formula & symmetry & case & method & cell volume per atom [Å³ per atom] & observed \\
\hline
MgTi$_{11}$B$_{24}$ & No. 166 & - & r2SCAN & 8.6 & - \\
CaSc$_5$Pd$_6$ & No. 65 & - & r2SCAN & 18.4 & - \\
CsI$_4$ & No. 14 & - & r²SCAN+rVV10 & 45.6 & - \\
BaCa(O2)2 & P-1 & - & r2SCAN & 15.0 & - \\
LiZr$_3$Co$_8$ & No. 160 & - & r2SCAN & 13.5 & - \\
La$_5$Ir$_2$Hg$_2$ & No. 64 & - & r2SCAN & 28.9 & - \\
Y2MnFeO6 & P21/c & - & r2SCAN & 11.2 & - \\
Pb18TiSiO22 & I4 & no spin & HSE06+D3 & 17.5 & - \\
Ca$_2$SnS$_4$ & No. 62 & - & r²SCAN+rVV10 & 26.4 & - \\
Ga$_7$Ti$_8$VF$_{48}$ & No. 2 & - & r²SCAN+U & 12.6 & - \\
CaNiAl$_4$ & No. 51 & - & r2SCAN & 17.4 & - \\
Ag$_{16}$Hg$_7$TiSn$_8$Se$_8$S$_{24}$ & No. 8 & - & r²SCAN+rVV10 & 25.0 & - \\
Rb$_2$TiO(P$_2$O$_7$) & No. 62 & - & r2SCAN & 17.0 & - \\
NaCuS2 & Pnnm & - & r²SCAN+rVV10 & 19.2 & - \\
stannite Cu2ZnGeS4 & I-42m & - & r2SCAN & 18.5 & - \\
AgBi$_3$Te$_5$ & No. 156 & - & r²SCAN+rVV10 & 32.3 & - \\
GaTiF$_6$ & No. 2 & - & r²SCAN+U & 12.5 & - \\
Y$_2$Ag$_5$Al$_5$ & No. 47 & - & r2SCAN & 18.8 & - \\
SrPdBi$_2$ & No. 71 & - & r²SCAN+rVV10 & 28.4 & - \\
FeIrO$_4$ & No. 65 & - & r²SCANh & 10.5 & - \\
Th$_8$Pd$_{30}$Zn$_2$N & No. 123 & spin-unpolarized & r2SCAN & 17.5 & - \\
AgZnAl2 & R-3m & - & r2SCAN & 16.0 & - \\
Zr$_4$IrCu & No. 97 & - & r2SCAN & 19.5 & - \\
SiO2 & I-42d & - & r2SCAN & 14.9 & SiO2 (P3221): volume = 12.56 Å³/atom (diffraction) \\